Computed values

ErPdSb (F4̄3m) by hybrid DFT (HSE06) (remark: 4f levels left out) => calculated min. direct gap 1.32 eV
ordered Mg₀.₈Cd₀.₂S (I4̄m2) by hybrid DFT (HSE06) => calculated min. direct gap 3.73 eV, crystallographic density D_x 2.65 g/cc, energy relative to competing phases 19 meV atom⁻¹
AgScTe₂ (P4̄2₁m) by hybrid DFT (HSE06) => calculated min. direct gap 1.06 eV
Ag₂Ta₄O₁₁ (R3̄c) by hybrid DFT (HSE06) => calculated min. direct gap 4.20 eV; vs experiment: band gap = 3.9 eV (powder)
CuSCN (P6₃mc) by hybrid DFT (HSE06) => calculated min. direct gap 3.53 eV, crystallographic density D_x 2.81 g/cc, energy relative to competing phases 257 meV atom⁻¹; vs experiment: CuSCN (phase not stated): density = 2843 kg/m³, or 2.843 g/cm³ (298 K); CuSCN (rhombohedral beta-CuSCN, R3m): smallest direct gap = 3.84 eV (film, UV-vis absorption)
GeAs₂ (Pbam) by hybrid DFT (HSE06) => calculated min. direct gap 1.36 eV; vs experiment: band gap = 1.06 eV (orthorhombic GeAs2 type)
ordered Hg₀.₅Zn₀.₅Se (P4̄m2) by hybrid DFT (HSE06) => calculated min. direct gap 0.91 eV
ordered Ba₀.₅Sr₀.₅PbO₃ (Pmc2₁) by hybrid DFT (HSE06) => calculated min. direct gap 1.09 eV, calculated SOC-corrected band gap 1.07 eV
GaAl₂P₃ (P3m1) by hybrid DFT (HSE06) => calculated min. direct gap 3.00 eV
ordered Mg₀.₅Cd₀.₅SiAs₂ (I4̄) by hybrid DFT (HSE06) => calculated min. direct gap 1.87 eV
La2CuInS5 (Pnma) by hybrid DFT (HSE06) => calculated min. direct gap 1.96 eV, crystallographic density D_x 5.29 g/cc, energy relative to competing phases 4 meV atom⁻¹
Sr₃Fe₃TaSi₂O₁₄ (P321) by hybrid DFT (HSE06) => calculated min. direct gap 4.36 eV, calculated SOC-corrected band gap 4.17 eV, crystallographic density D_x 4.78 g/cc, energy relative to competing phases -1 meV atom⁻¹
CaHf₅O₁₁ (Cmcm) by hybrid DFT (HSE06) => calculated min. direct gap 5.91 eV, calculated SOC-corrected band gap 5.73 eV
La₃In₅O₁₂ (Pm) by r²SCANh => calculated min. direct gap 3.38 eV, calculated SOC-corrected band gap 3.37 eV, crystallographic density D_x 7.20 g/cc, energy relative to competing phases 40 meV atom⁻¹
trirutile ZnTa₂O₆ by hybrid DFT (HSE06) => calculated min. direct gap 4.51 eV; vs experiment: ZnTa2O6 (Pbcn): band gap = 4.36 eV
inverse spinel MgGa2O4 (Imma) by hybrid DFT (HSE06) => calculated min. direct gap 4.55 eV